compound, symmetry, system, theory, remark, result, expt.
KSc₂NbO₆, #146, -, r²SCAN, -, volume per atom 12.9 Å3/atom, -
C15 PuNi₂, #227, -, HSEsol, -, net spin moment 1.67 μB/atom, -
HfZrMoN₂, #8, -, MACE-MPA-0 (machine-learned potential), -, lowest zone-centre optic mode frequency (negative when imaginary) 95.66 cm^-1, -
Ba₂ScTaO₆, #123, -, GGA-PBEsol, without LO-TO splitting, highest optical phonon frequency at Γ 751 cm^-1, -
Pb₄SnS₂Se₃, #166, -, GGA-PBEsol, -, formation energy per atom -0.53 eV atom⁻¹, -
TiPtNiCd, I-4m2, on the lattice of TiPtNiZn, r²SCAN, -, density of states N(E) averaged over approximately E_F ± 0.2 eV 0.456 states/eV per atom; Fermi velocity averaged over the Fermi surface 1.894 10⁵ m/s; highest spin moment of any atom 0.000 μ_B, -
GdO₂, #225, -, PBEsol+SOC, -, net spin moment 1.99 μB/atom, -
Rh₂Ni₇, #69, -, PBEsol+SOC, -, net spin moment 0.67 μB/atom, -
Ga₂Al₄AsBi₅, #156, +2% biaxial strain parallel to (11-20), r²SCAN, -, computed band gap 0.00 eV, -
Ni₃CuIn₂, #156, -, HISS, -, density of states N(E) averaged over approximately E_F ± 0.2 eV 0.431 states/eV per atom, -
Mg3CdIr4Rh4Al4, P-43m, -, LDA, doubtful, density of states N(E) averaged over approximately E_F ± 0.4 eV 0.365 states/eV per atom, -
GaAs, #63, -, LAK, -, density of states N(E) averaged over approximately E_F ± 0.4 eV 0.310 states/eV per atom, -
monoclinic NiWO₄, -, +1.5% axial strain in the [010] direction, PET-OMat-S (machine-learned potential), -, volume per atom 11.3 Å3/atom, unstrained NiWO4 (P2/c): volume = 10.65 Å³/atom (diffraction)
V₂Mn₃Co, #166, -, RPA@r2SCAN, -, formation energy per atom -0.07 eV atom⁻¹, -
C₁₂H₉NOS₂, #14, 2 GPa, r2SCAN+D3(BJ), -, directionally averaged hole effective mass (harmonic mean) 1.461 mₑ, -
PbTi2SnO6, Fm-3m, at 2 GPa, SevenNet-l3i5 (machine-learned potential), -, volume per atom 12.3 Å3/atom, -